First-principles data

Cu$_3$Ta$_7$O$_{19}$ in P6$_3$/m, hexagonal
functional: HSE06
calculated band gap: 2.45 eV

LiMgCd$_3$InO$_6$ in Fdd2, orthorhombic
functional: r²SCAN
calculated band gap: 0.98 eV

As$_2$Te$_2$Se in R-3m, rhombohedral
functional: rev-vdW-DF2
calculated band gap: 0.33 eV
lab value: As2Te2Se (amorphous): optical gap = 1.2 eV (absorption gap extrapolated to 0 K)

Mg$_{14}$Cd$_6$Zn$_{14}$TeSe$_{35}$ in Cm, monoclinic
functional: HSEsol
calculated band gap: 1.73 eV

CF-type CaAl$_2$O$_4$
functional: DD-r2SCANH
calculated band gap: 8.43 eV

Lu$_6$Zr$_{21}$C$_{26}$ in I4mm, tetragonal
functional: r²SCAN
calculated band gap: 0.00 eV

Rh$_6$Au$_2$Zn$_6$Te in P-4m2, tetragonal
functional: r²SCAN
calculated band gap: 0.00 eV

Ag$_2$ZnSi$_4$H$_3$I$_3$ in P-1, triclinic
functional: HSE06
calculated band gap: 1.80 eV

Ga2Si3O9 in P-1
functional: HSE06
calculated band gap: 5.79 eV

LuBi$_3$O$_6$ in R-3, rhombohedral
functional: HSE06
calculated band gap: 3.45 eV

orthorhombic InS in Pnnm, start: r²SCAN
functional: GW (G0W0 from r2SCAN)
calculated band gap: 1.95 eV
lab value: band gap = 2.07 eV (β, orthorhombic, indirect)

trigonal Te in P3121
functional: HSE06
calculated band gap: 0.60 eV
lab value: band gap = 0.33 eV (298 K)

La$_2$IrTa$_3$O$_{12}$ in P2$_1$, monoclinic
functional: G0W0 with spin-orbit coupling
calculated band gap: 3.02 eV

NaTaNb12O33 in Pmmm
functional: HSE06
calculated band gap: 3.21 eV

Mn$_3$Al$_3$Ge in P4/nmm, tetragonal
functional: r²SCAN
calculated band gap: 0.00 eV

ZnSBr2 in R3m
functional: HSE06
calculated band gap: 3.56 eV

LaAc3O3(O2)3 in P-1
functional: HSE06
calculated band gap: 4.94 eV

KLaMnWO$_6$ in P2$_1$, monoclinic
functional: HSE06
calculated band gap: 3.41 eV

Cs$_4$InGa$_3$Se$_8$ in Cc, monoclinic
functional: HSE06
calculated band gap: 2.76 eV

CsYTe$_4$ in I4/mcm, tetragonal
functional: HSE06
calculated band gap: 0.69 eV

ScO(IO3) in Pnma
functional: HSE06
calculated band gap: 3.33 eV

AuCu3-type LuPd$_3$
functional: r2SCAN+rVV10
calculated band gap: 0.00 eV
lab value: band gap = 0 eV (a metal, no gap)

La$_4$Er$_2$O$_9$ in C2/m, monoclinic
functional: HSEsol
remark: 4f levels left out
calculated band gap: 4.82 eV

BaZn(PO4)F in Pna21
functional: HSE06
calculated band gap: 6.10 eV